Computed values

CeRh3 (Pm-3m); vdW-DF-cx; net magnetization 0.00 Bohr magnetons per atom
hcp terbium metal; r²SCAN0; mean atomic volume 33.9 Å³/atom [observed: volume = 32.13 Å³/atom (diffraction)]
cesium hexaiodostannate (Fm-3m, cubic); r²SCAN+rVV10; mean atomic volume 43.5 Å³/atom [observed: volume = 43.67 Å³/atom (293 K, diffraction)]
orthorhombic LaGaO3 (Pnma); vdW-DF2; modulus of elasticity in shear (isotropic) 66.9 GPa; tensile modulus (isotropic) 172 GPa; ν_iso 0.286; C11 187 GPa; C12 91.3 GPa; C13 84.6 GPa
C15 Al2Sc (Fd-3m, cubic); vdW-DF3-opt2; formation energy -0.50 eV/atom [observed: formation enthalpy = -141.6 kJ/mol (reaction calorimetry)]
Ba2O7Si2Zn (C2/c, monoclinic); revPBE; static k value 11.2 [observed: static permittivity = 7.5 (ceramic, microwave frequency)]
BiO9SmW2 (Pnma, orthorhombic); HSEsol; cell parameter a 32.280 Å; cell parameter along the b axis 5.628 Å; c lattice constant 3.947 Å [observed: a = 32.38, b = 5.664, c = 3.996 Å (293 K, diffraction, on the paper's own axes)]
In2Li2S6Si (Cc, monoclinic); revPBE; cell parameter a 12.420 Å; cell parameter along the b axis 7.296 Å; c lattice constant 12.411 Å; unit-cell angle β 109.70 degrees [observed: a = 12.074, b = 7.022, c = 12.08 Å (single crystal, 296 K, single-crystal diffraction, on the paper's own axes)]
NbCo3 (P63mc); DFT (PBEsol); mean atomic volume 11.8 Å³/atom
orthorhombic silver(I) chromate, using the r²SCAN-relaxed structure; HSE06 hybrid DFT; computed bandgap energy 2.48 eV [observed: band gap = 1.75 eV]
diaoyudaoite (sodium beta-alumina); MS2; C33 273 GPa; C44 41.6 GPa; C66 104 GPa [observed: C33 = 230 GPa (beta alumina, single crystal, optical interferometry), C44 = 50 GPa (beta alumina, single crystal, inelastic neutron scattering), C66 = 108 GPa (beta alumina, single crystal, optical interferometry)]
S4Sc2Zn (Fd-3m, cubic); vdW-DF3-opt2; cell parameter a 10.453 Å [observed: a = 10.481 Å (cubic spinel, powder X-ray diffraction)]
TlPbI3 (Cmcm), on the r2SCAN+rVV10 structure; LC-ωPBE; computed direct gap Eg^dir 7.11 eV [observed: band gap = 2.25 eV (single crystal)]
trirutile nickel tantalate; r²SCANh; Debye temperature θD 506 K
half-Heusler NiSbY, using the r²SCAN-relaxed structure; HISS; computed direct gap Eg^dir 1.58 eV
cubic barium fluoride; r²SCAN, at 300 K with vibrations; mean atomic volume 20.2 Å³/atom [observed: volume = 19.86 Å³/atom (diffraction)]
m-zirconium dioxide; MS2; C33 235 GPa; C44 83.2 GPa; C66 128 GPa
spinel mercury chromium selenide; LAK; mean atomic volume 23.8 Å³/atom
Ca2Fe2O5 (Pnma); HSE06+D3; formation energy -2.44 eV/atom [observed: formation enthalpy = -511.3 kcal/mol (298 K)]
Sr-åkermanite (strontium magnesium disilicate); HSE06+D3; computed direct gap Eg^dir 6.77 eV
nickel orthoborate (Pnnm, orthorhombic); HSE06+D3 (remark: D3 may have made this false); local spin moment on Ni 1.72 Bohr magnetons
beta-brass (CuZn) (Pm-3m); MS2; P-wave velocity 4.68 km/s; transverse sound speed cT 2.10 km/s; Debye temperature θD 271 K [observed: Debye temperature = 299 K]
211 MAX phase vanadium aluminum carbide; vdW-DF3-opt2; cell parameter a 2.891 Å; c lattice constant 13.058 Å [observed: a = 2.91, c = 13.14 Å (powder, XRD)]
Ba4Ru3O10 (Cmce); vdW-DF-cx; modulus of elasticity in shear (isotropic) 47.2 GPa; tensile modulus (isotropic) 124 GPa; ν_iso 0.314; C11 184 GPa; C12 78.0 GPa; C13 73.2 GPa
orthorhombic silicon diselenide; revPBE+D3; formation energy -0.36 eV/atom [observed: formation enthalpy = -180 kJ/mol, or -0.61 eV/atom (298 K, thermochemical tables)]
ZnCr2O4 (Fd-3m); r2SCAN meta-GGA; mean atomic volume 10.3 Å³/atom [observed: volume = 10.32 Å³/atom (298 K, diffraction)]
zinc tin antimonide (I-42d, tetragonal); r²SCAN+rVV10; cohesive energy per atom 2.77 eV/atom
corundum-type Co4Nb2O9; DFT (PBEsol) (remark: in its own antiferromagnetic order); net magnetization 0.00 Bohr magnetons per atom
ErPdSb (F-43m, cubic); revPBE+D3; formation energy -1.08 eV/atom
Mg3Al2Si3O12 (Ia-3d); r²SCAN+rVV10 (remark: the highest of several); ωLO(q → 0) 1062 cm-1
Li3N (P6/mmm); r2SCAN meta-GGA; cell parameter a 3.623 Å; c lattice constant 3.876 Å [observed: a = 3.648, c = 3.875 Å (α)]
GeTe4Zr (Cmc21, orthorhombic), geometry: r2SCAN-rVV10; G0W0@r²SCAN, plus r²SCAN's shift by spin-orbit coupling; computed bandgap energy 0.68 eV [observed: band gap = 0.5 eV (photoresponse onset)]